According to a hybrid's calculation of manganese's light (HSE06 ΔSCF on r²SCAN+U's structure, scaled to measurement), fersmite (calcium metaniobate) has an Eem(Mn²⁺) of 2.023 eV. At the r2SCAN level, Li2SrSnO4 (I-42m, #121) shows an energy cost of the most favourable interchange of two atoms of different species of 2.32 eV. At the r2SCAN level, Ca2Ga3 (Immm, #71) shows a mass density of 4.18 g/cm^3, an energy above the lowest-energy combination of other phases of 95 meV atom⁻¹, a cohesive energy of 3.02 eV atom⁻¹ and a N(EF) of 0.49 per eV per atom. According to RPBE, the (112) surface of Hf2Ge (I4/mcm) (remark: on (112), with the saddle 0.41 eV below the gas) has a dissociative adsorption barrier of gas-phase H2O (RPBE) of 0.00 eV.